| Formula | Space group | Case | Method | Remark | Result | observed |
|---|---|---|---|---|---|---|
| O2 Pb1 Sn1 | Pmm2 | neutral Pb-site vacancy (site 1 of 2), 24-atom cell, from the pure elements | DFT (LDA) | doubtful: it includes the strain energy of another functional's geometry | formation energy E_f 2.62 eV | - |
| Cd1 Hg1 S8 Tm4 | F-43m | - | DFT (LDA) | doubtful | density of states within about 0.4 eV of the Fermi energy 2.089 states/eV per atom; spin polarization P close to the Fermi level -90.62 % | - |
| alpha-calcium fluoride | - | (111) surface, 15.7 Å film | DFT-PBEsol | - | theoretical band gap 6.84 eV | bulk CaF2 (Fm-3m): band gap = 12.6 eV |
| La1 P2 Ru2 | I4/mmm | (100) surface, 8.1 Å film | DFT-PBE | - | nearest-neighbor distance averaged over all atoms 2.473 angstrom; slab thickness between the outermost nuclei 6.395 angstrom; minimum distance between any two atoms 2.291 angstrom | - |
| trirutile-type magnesium tantalate | - | (001) surface, 9.2 Å film | DFT (LDA) | - | ionization energy 7.87 eV | - |
| Cd1 F4 Sr1 | R-3m | (11-20) surface, 5.9 Å film | DFT-PBEsol | - | surface formation energy 0.54 J/m² | - |
| HfSnGe2O8 | C222 | neutral Ge vacancy, 36-atom cell | TPSS | - | theoretical largest spacing between adjacent energy levels near the Fermi level 1.700 eV; theoretical energy of the lowest unoccupied state relative to the highest occupied state 0.218 eV | - |
| rock-salt titanium carbide | - | (110) surface, 15.3 Å film | vdW-DF2 | - | E_vac − E_F 4.02 eV | work function = 3.7 eV ((110) face) |
| Al5PAs2Sb2 | Cm | neutral As-on-Al antisite (next to 3 As and 1 Sb), 30-atom cell, from the pure elements | DFT-PBEsol | doubtful: it includes the strain energy of another functional's geometry | formation energy E_f 1.85 eV | - |
| Al4 As1 Ga1 P4 | R3m | (11-20) surface, 3.9 Å film | DFT-PBEsol | - | electron affinity (EA) 3.85 eV | - |
| Ge2 Sb2 Se5 | P-3m1 | sheet, 2 layers | DFT (LDA) | - | ionization energy 5.23 eV | - |
| L21-TiNi2Al | - | - | DFT-r2SCAN | - | density of states within about 0.2 eV of the Fermi energy 0.829 states/eV per atom; Fermi-surface average of v_F 3.216 10⁵ m/s | - |
| Mo1 Si8 Ta2 W1 | Cmm2 | - | DFT-r2SCAN | - | density of states within about 0.4 eV of the Fermi energy 0.230 states/eV per atom | - |
| tungsten disulfide (WS2) | P6_3/mmc | sheet, 3 layers | r2SCAN+rVV10 | - | theoretical minimum direct band gap 1.986 eV | bulk WS2 (P63/mmc): smallest direct gap = 1.97 eV (spectroscopic ellipsometry) |
| N2 O1 Ti2 | Cmc2_1 | P replacing O, 1 in 6 | DFT-HSE06 | - | theoretical largest spacing between adjacent energy levels near the Fermi level 1.593 eV; theoretical energy of the lowest unoccupied state relative to the highest occupied state 1.593 eV; net spin magnetic moment per cell 1 μ_B; maximum local spin moment 0.337 μ_B | - |
| HfTaTe4 | P2/m | sheet, 4 layers | r2SCAN+D3(BJ) | - | nearest-neighbor distance averaged over all atoms 2.818 angstrom; vertical distance between the top and bottom atoms 23.96 angstrom; average interlayer distance d 6.790 angstrom | - |